Compound  Symmetry  System  measured  Theory  V/N [Å3/atom]
C10H10Cl4N2Pt  C2/m  at 6 GPa  C10H10Cl4N2Pt (C2/m) at ambient pressure: volume = 11.74 Å³/atom (173 K, diffraction)  r2SCAN+rVV10+SOC  9.6
Ti<sub>6</sub>GeSb  No. 200  -  -  MACE-MPA-0 (machine-learned potential)  16.6